First-principles data

HSE06@PBE run on SnSSe in P-3m1 finished: computed band gap E_g = 1.39 eV [measured: SnSSe (alloy, P-3m1): band gap = 1.59 eV (nanostructure, diffuse reflectance)]
WC run on NiTi5BSi2 in Amm2 finished: DOS within ~0.2 eV of E_F = 0.948 states/eV per atom
DFT (PBE) run on Al5NP4 in Imm2, [010] axis strained uniaxially by -1.6% finished: longest N–X distance (X = first-shell neighbor) = 2.118 angstrom, mean ε_trans = 0.451 %
revTPSS run on Li2MnV3O8 in R3m finished: hole effective mass (harmonic mean over directions) = 2.581 m0, largest atomic spin magnetic moment = 4.212 μ_B